First-principles data

At the vdW-DF-C09 level, Ba3Al2In2 (Immm) shows a volume of 35 Å³/atom.
Experimentally, unstrained SiO2 (C2221) has a volume of 15.08 Å³/atom (diffraction). According to revPBE+D3(BJ), orthorhombic tridymite (SiO₂) (C222₁) (uniaxial strain ε = +4.5% along [010]) has a volume of 13 Å³/atom.